DFT results

According to MACE-MPA-0 (machine-learned potential), cubic germanium telluride has a formation energy per atom of -0.1 eV/atom. Experimentally, GeTe (R3m) has a formation enthalpy of -49.6 kJ/mol, or -0.257 eV per atom (at 298 K).
At the DFT-r2SCAN level, cubic sodium tungstate (remark: doubtful: it includes the strain energy of another functional's geometry) shows a formation energy per atom of -2.3 eV/atom. Measurements on it find a formation enthalpy of -1544.7 kJ/mol, or -2.2872 eV/atom (single crystal, 298.15 K, solution calorimetry).
According to DFT-PBE, CsPbBrCl2 perovskite [P4/mmm] has a formation energy per atom of -1.5 eV/atom.
At the vdW-DF-cx level, a 2D form of SnGeSb4Te8 [C2/m] (1 layer thick) shows a formation energy per atom of -0.1 eV/atom.